DFT results

Calculations on monoclinic MnNb<sub>2</sub>TeS<sub>3</sub> (space group Cc) with r2SCAN+rVV10 yield a net magnetic moment μ of 0.00 Bohr magnetons per atom.
With r2SCAN fit to orders, we obtain for tetragonal CoGeS<sub>3</sub> (space group P4<sub>2</sub>/mcm) (transition: Néel) a θ<sub>CW</sub> (fit to energies of magnetic configurations) of -703 K, a magnon bandwidth from energy mapping of 86 meV and a spin-wave velocity v<sub>sw</sub> from exchange constants fitted to different magnetic orders of 28.6 km s⁻¹.
With r²SCAN, we obtain for trigonal Be<sub>10</sub>Al<sub>2</sub>C<sub>5</sub>N<sub>2</sub> (space group P-3m1) a net magnetic moment μ of 0.00 Bohr magnetons per atom.
With HSEsol, we obtain for monoclinic LaAcCu<sub>2</sub>Te<sub>4</sub> (space group C2/m) a net magnetic moment μ of 0.00 Bohr magnetons per atom.
Calculations on orthorhombic PbBiO<sub>2</sub>I (lead bismuth oxyiodide) (space group Cmcm) with optB86b-vdW yield a calculated bandgap energy of 1.88 eV. As measured, PbBiO2I (alloy, I4/mmm) has a band gap of 2.34 eV (optical absorption).
Calculations on tetragonal HgSi<sub>2</sub>S<sub>5</sub> (space group P-4) with GGA-PBE yield a volume of 48.1 Å3/atom.
Calculations on half-Heusler VFeSb with r²SCAN yield a density of 7.56 g/cm3, an energy relative to the most stable decomposition products of 58 meV/atom, a cohesion energy of 4.09 eV per atom and a D(E<sub>F</sub>) of 0.22 per eV per atom.
Calculations on Hf2ReRu3Si2 (space group Pn-3m) with GGA-PBE yield a density of 12.49 g/cm3, a cohesion energy of 6.82 eV per atom and a D(E<sub>F</sub>) of 0.56 per eV per atom.
With r²SCAN, we obtain for tetragonal CePtSi<sub>3</sub> (space group I4mm) an E<sub>form</sub> of -0.85 eV per atom.
Calculations on triclinic Ni<sub>3</sub>UO<sub>6</sub> (space group P-1) with r2SCAN+rVV10 yield a site magnetic moment (max.) of 1.61 μB, a magnetization of 0.00 T and an energetic preference for ferromagnetism over the lowest-lying alternative ordering of -2.8 meV per magnetic atom.
With r2SCAN+U fit to orders, Monte Carlo, we obtain for CoF3 (space group Cmmm) a Néel temperature from energy mapping of 620 K. As measured, CoF3 (rhombohedral) has a Néel temperature of 460 K (G-type).
With r2SCAN+U+rVV10, we obtain for rhombohedral FeWCl<sub>6</sub> (space group R3) a volume of 22.0 Å3/atom.
With HSE, we obtain for tetragonal SrF<sub>4</sub> (space group P4/nmm) a calculated direct band gap of 4.59 eV, a density of 3.41 g/cm3 and an energy relative to the most stable decomposition products of 190 meV/atom.
Calculations on rhombohedral KIn<sub>3</sub>S<sub>4</sub> (space group R-3m) with r²SCAN yield an E<sub>form</sub> of -0.87 eV per atom.
Calculations on tetragonal ScZr<sub>3</sub>As<sub>4</sub> (space group P4/mmm) with GGA-PBEsol yield an αK_T (PBEsol, 300 K) of 3.41 MPa/K.
Calculations on triclinic NaLiCO<sub>3</sub> (lithium sodium carbonate) (space group P1) with r²SCAN yield a net magnetic moment μ of 0.00 Bohr magnetons per atom.